Calculated properties

GGA-PBEsol gives rock-salt MgSe (Fm-3m, no. 225) a calculated smallest valence-to-conduction band gap at the same k-point of 2.503 eV. When MgSe (zincblende, F-43m) is measured, the band gap is 4.0 eV.

HSE06@PBE predicts that RuO4 (C2/c, no. 15) (at 2 GPa) has a calculated smallest valence-to-conduction band gap at the same k-point of 3.661 eV.

GGA-PBE predicts that a sheet of GeO has an electron affinity of 2.59 eV.

GGA-PBEsol gives RuCoSi4 (R-3m) a DOS within ~0.2 eV of EF of 0.331 states/eV per atom.

GGA-PBEsol gives PtPdNi2 (R3m) (on the lattice of FePdNi2) an average nearest-neighbor distance ⟨dNN⟩ of 2.443 Å and an average Pt-site bond length (12 nearest neighbors) of 2.616 Å.

GGA-PBEsol gives rock-salt ScN (+4.5% biaxial strain in the (001) plane) a DOS within ~0.2 eV of EF of 0.026 states/eV per atom, a strain energy per atom of 56.23 meV per atom and a ⟨σ∥⟩ (tension positive) of 16.24 GPa.

r²SCAN gives Cd2SSe (P3m1) (at 1.5 GPa) a cell volume per atom of 26.5 Å³ per atom.

PW91 gives Ca2AlNbO6 (P4/mmm, no. 123) (on the lattice of Sr2AlNbO6) a calculated smallest valence-to-conduction band gap at the same k-point of 1.735 eV.

GGA-PBE predicts that GaAlO3 (R3c, no. 161) has a cell volume per atom of 9.4 Å³ per atom.

GGA-PBEsol predicts that ZrSn3O8 (P2, no. 3) has a me* of 0.30 m_e.

PET-OMat-S+D3(BJ) (machine-learned potential) predicts that Ga2AlN3 (P3m1, no. 156) (P3m1 order with 17% unlike pairs) has an E_rel (reference: P3m1 ordering, 33% unlike pairs) of -0.441 meV per atom.

r²SCAN predicts that TiZrO4 (Cmmm, no. 65) has a frequency of the lowest Γ-point optical mode (negative values denote imaginary frequencies) of -165.3 cm^-1.

PET-OMAD-S+D3(BJ) (machine-learned potential) gives RbCdSb (P4/nmm, no. 129) (+1.2% biaxial strain in the (001) plane) a frequency of the lowest Γ-point optical mode (negative values denote imaginary frequencies) of 39.04 cm^-1.

GGA-PBEsol predicts that Ni2Cu3 (C2/m) (-3% uniaxial strain along [100]) has a strain energy per atom of 8.799 meV per atom and a longitudinal stress in uniaxial tension (+) or compression (−) of -8.620 GPa.

PBE+U predicts that TlCoTiF7 (Cmcm, no. 63) has a largest single-site spin moment (m_max) of 2.790 μB.

WC predicts that W3VO8 (C2/m, no. 12) has a cell volume per atom of 10.7 Å³ per atom.

PET-OMAD-S+D3(BJ) (machine-learned potential) gives 24R-SiC (R3m) (+1.2% uniaxial strain along [1-100]) a cell volume per atom of 10.2 Å³ per atom. As measured, unstrained SiC (24-layer polytype, R3m) has a volume of 10.37 Å³/atom (diffraction).

GGA-PBE predicts that PtFe (R-3m, no. 166) has a magnetic moment of 1.58 μB per atom. In experiments on PtFe (P4/mmm), the saturation moment per atom is 1.7 μB (magnetization).

MACE-MPA-0 (machine-learned potential) gives HfNb3O8 (Cmmm) (-0.8% uniaxial strain along [100]) a strain energy per atom of 0.708 meV per atom and a longitudinal stress in uniaxial tension (+) or compression (−) of -2.306 GPa.

SevenNet-0 (machine-learned potential) predicts that MgHfO3 (R3c, no. 161) has a cell volume per atom of 11.6 Å³ per atom.

PET-OMAD-S (machine-learned potential) gives ScAl3N4 (Pm, no. 6) a cell volume per atom of 11.3 Å³ per atom.

r2SCAN+rVV10 predicts that Re2WMoTe8 (Pm) (at 1.5 GPa) has a calculated bandgap of 0.00 eV.

LDA predicts that Zr2NCl (P-6m2, no. 187) (+2.4% biaxial strain in the (0001) plane) has a DOS within ~0.2 eV of EF of 0.445 states/eV per atom and a mean magnitude of the group velocity on the Fermi surface of 3.548 10⁵ m/s.

GFN1-xTB (tight binding) gives WMoS4 (P-6m2, no. 187) (at 1 GPa) a frequency of the lowest Γ-point optical mode (negative values denote imaginary frequencies) of 26.11 cm^-1.

PET-OMat-S (machine-learned potential) predicts that Cs2Fe3ZrF12 (R-3m, no. 166) has a frequency of the lowest Γ-point optical mode (negative values denote imaginary frequencies) of -174.2 cm^-1.

WC predicts that Ba2TiSnO6 (Amm2) (remark: doubtful) has a hole effective mass (harmonic mean over directions) of 1.086 m_e.

optB88-vdW gives Ga2AlB3N6 (Amm2, no. 38) a calculated smallest valence-to-conduction band gap at the same k-point of 2.268 eV.

GGA-PBEsol predicts that MgCdZn2S4 (P3m1, no. 156) (+1.5% biaxial strain in the (0001) plane, other dimensions held) has a me* of 0.17 m_e.

GGA-PBE gives MoN (I4/mmm, no. 139) (remark: doubtful: it includes the strain energy of another functional's geometry) a ΔE relative to P63mc of 258.0 meV per atom.

LAK gives GeSiCSn (P3m1, no. 156) (remark: doubtful: it includes the strain energy of another functional's geometry) a ΔEf of 0.44 eV atom⁻¹.

GGA-PBEsol gives Nb4Pd3P8 (P-4m2, no. 115) (at 12 GPa) a DOS within ~0.4 eV of EF of 0.400 states/eV per atom.

GGA-PBEsol predicts that ScAlN2 (P-3m1) (+1.5% biaxial strain in the (0001) plane) (remark: without LO-TO splitting) has a highest phonon wavenumber at q = 0 (without LO–TO splitting) of 725 cm^-1.